First-principles data

BaGaPO (space group P3m1, trigonal) was studied in TASK, where its calculated electronic band gap equals 2.7 eV.

Within LDA+U, CuAgCdSiS2Te2 (space group C2) is found to have a calculated electronic band gap of 0.3 eV.

Be2PN3 (space group Cmc21, orthorhombic) was studied in TASK, where its calculated electronic band gap equals 6.2 eV.

YGaCO (space group R-3m, rhombohedral) (uniaxial [1-100] strain of -4.5%) was studied in HSE06 hybrid DFT, where its calculated electronic band gap equals 1.2 eV.

CsBaCO3F (space group P-6m2, hexagonal) (lattice parameters set to CsSrCO3F values) was studied in HSE06 hybrid DFT, where its calculated electronic band gap equals 6.3 eV.

Within HSE06 hybrid DFT, Sc2Ru3In (space group Cmmm) is found to have a calculated electronic band gap of 0.0 eV.

WMo2CoRu (space group Fmm2) was studied in HSE06 hybrid DFT, where its calculated electronic band gap equals 0.0 eV.

Within SOGGA11-X, In3GaAlN5 (space group R3m, rhombohedral) is found to have a calculated electronic band gap of 3.1 eV.

Within GGA-PBEsol, InGaAlVAs4 (space group Pm) (+1.6% uniaxial strain along [100]) is found to have a calculated electronic band gap of 0.0 eV.

Within HSE06 hybrid DFT, BeSiAs2 (space group Pna21) is found to have a calculated electronic band gap of 1.5 eV.

MgHg3SSe2Te (space group Cm, monoclinic) ((100) in-plane biaxial strain of -1.2%) was studied in PBEsol0, where its calculated electronic band gap equals 1.3 eV.

Mg4CdZnO6 (space group P2/m) was studied in HSE06 hybrid DFT, where its calculated electronic band gap equals 4.1 eV.

Within DD-r²SCANH, lead(II) zirconate (PbZrO3) (space group Ima2, orthorhombic) is found to have a calculated electronic band gap of 3.8 eV.

NaTlS2 (space group R-3m, rhombohedral) was studied in HSE06 hybrid DFT, where its calculated electronic band gap equals 1.5 eV.

Ag2HgSiS3Se (space group Cm) was studied in HSE06 hybrid DFT, where its calculated electronic band gap equals 1.3 eV.

Within HISS, Cu2ZnGeTe4 (space group I-4, tetragonal) is found to have a calculated electronic band gap of 1.0 eV.

WZ gallium monoarsenide was studied in TPSSh, where its calculated electronic band gap equals 1.2 eV. As measured, GaAs (zincblende, F-43m) has a band gap of 1.43 eV.

Nb2VRh (space group Ama2, orthorhombic) was studied in HSE06 hybrid DFT, where its calculated electronic band gap equals 0.0 eV.

Within sX-LDA, Ti2MoAu (space group Fm-3m, cubic) is found to have a calculated electronic band gap of 0.0 eV.

MgHg2S3 (space group Cc, monoclinic) (uniaxial [010] strain of +3.6%) was studied in r²SCAN+rVV10, where its calculated electronic band gap equals 0.9 eV.

ZnTaVO6 (space group P1, triclinic) ((001) in-plane biaxial strain of +2%) was studied in HSE12, where its calculated electronic band gap equals 4.6 eV.

TaNO (space group C2/m, monoclinic) was studied in WC, where its calculated electronic band gap equals 2.2 eV. Measurements on TaNO (C2/m) find a band gap of 2.03 eV (powder, optical).

Sc4SiSeS2 (space group P2/m, monoclinic) was studied in r2SCAN meta-GGA, where its calculated electronic band gap equals 0.0 eV.

WAg2Cu (space group Pmmm, orthorhombic) was studied in HSE06 hybrid DFT, where its calculated electronic band gap equals 0.0 eV.

Within DFT-LDA, Ti2WPd (space group P4/mmm, tetragonal) is found to have a calculated electronic band gap of 0.0 eV.

Be2TeO (space group Cmmm, orthorhombic) was studied in GW (G0W0@r²SCAN), where its calculated electronic band gap equals 1.3 eV.

Na2LaO6I (space group R-3, rhombohedral) was studied in HSE06 hybrid DFT, where its calculated electronic band gap equals 4.4 eV.

Within WC, YSc2AlN4 (space group R-3m, rhombohedral) ((10-10) in-plane biaxial strain of +0.8%) is found to have a calculated electronic band gap of 0.2 eV.

Within HSE06 hybrid DFT, BaLa2SnO6 (space group R3, rhombohedral) is found to have a calculated electronic band gap of 4.8 eV.

Within HSE06 hybrid DFT, BeCd3Te4 (space group I-42m, tetragonal) is found to have a calculated electronic band gap of 2.0 eV.

LuVN2 (space group P63/mmc, hexagonal) was studied in HSE06 hybrid DFT, where its calculated electronic band gap equals 0.3 eV.

Within PBEsol+U, zinc carbodiimide (ZnCN2) (space group R-3m, rhombohedral) ((11-20) in-plane biaxial strain of -2.4%) is found to have a calculated electronic band gap of 2.2 eV. In the lab, unstrained ZnCN2 (I-42d) shows a band gap of 4.32 eV (indirect gap).